DFT results

compound & symmetry & lab value & theory & remark & result \\
\hline
PbGe2 & I41/amd, tetragonal & - & r²SCAN with spin-orbit coupling & - & signed inversion gap at the r2SCAN level (positive if normal, negative if inverted) -2.43 eV \\
CrThB4 & Pbam, orthorhombic & - & DFT (r2SCAN) & - & ρ_calc 8.43 g/cm3; ΔE vs. competing phases -17 meV per atom; cohesive energy per atom 6.27 eV atom⁻¹; density of states at the Fermi energy 0.22 per eV per atom \\
R-Nb2O5 & - & - & r²SCAN+rVV10 & - & magnetization M 0.00 Bohr magnetons per atom \\
Zn2CaN2 & P-3m1, trigonal & band gap = 1.92 eV (trigonal, isostructural to CaMg2N2, ceramic, 300 K, photoluminescence) & DD-RSH-CAM with spin-orbit coupling & - & computed band gap 2.09 eV \\
BaP2O6 & P21/c, monoclinic & - & r²SCAN+rVV10 & - & frequency of the lowest-lying optic mode at the zone centre 52 cm-1; highest Γ-point phonon frequency including LO–TO splitting 1317 cm-1 \\
Mg4Na3RbF12 & R3, rhombohedral & - & r²SCAN, of the electrons alone, at long wavelengths & - & optical refractive index 1.399; birefringence 0.003 \\
ZrNbTe2I2 & Imm2 & - & r²SCAN+rVV10 & - & ρ_calc 6.20 g/cm3; ΔE vs. competing phases 30 meV per atom; cohesive energy per atom 4.30 eV atom⁻¹ \\
CuLiSb & P63mc, hexagonal & - & DFT (r2SCAN) & - & magnetization M 0.00 Bohr magnetons per atom \\
K3N2O4I & C2/m, monoclinic & - & PBE0 & - & Eg (PBE0) 4.63 eV \\
Rb2NbOCl5 & I4mm & - & DFT (r2SCAN) & - & ρ_calc 3.03 g/cm3; ΔE vs. competing phases -1 meV per atom; cohesive energy per atom 4.02 eV atom⁻¹ \\
Li3BN2 & C2/c, monoclinic & - & hybrid DFT (HSE06) & - & computed minimum direct band gap 4.68 eV \\
Al2CoZr6 & P-62m, hexagonal & - & DFT (r2SCAN) & the magnetic order is undecided & largest local moment 0.11 μB; magnetization 0.08 T; abs(P(EF)) 12 %; energy gain of the FM state over the most stable alternative spin configuration 2 meV per magnetic atom \\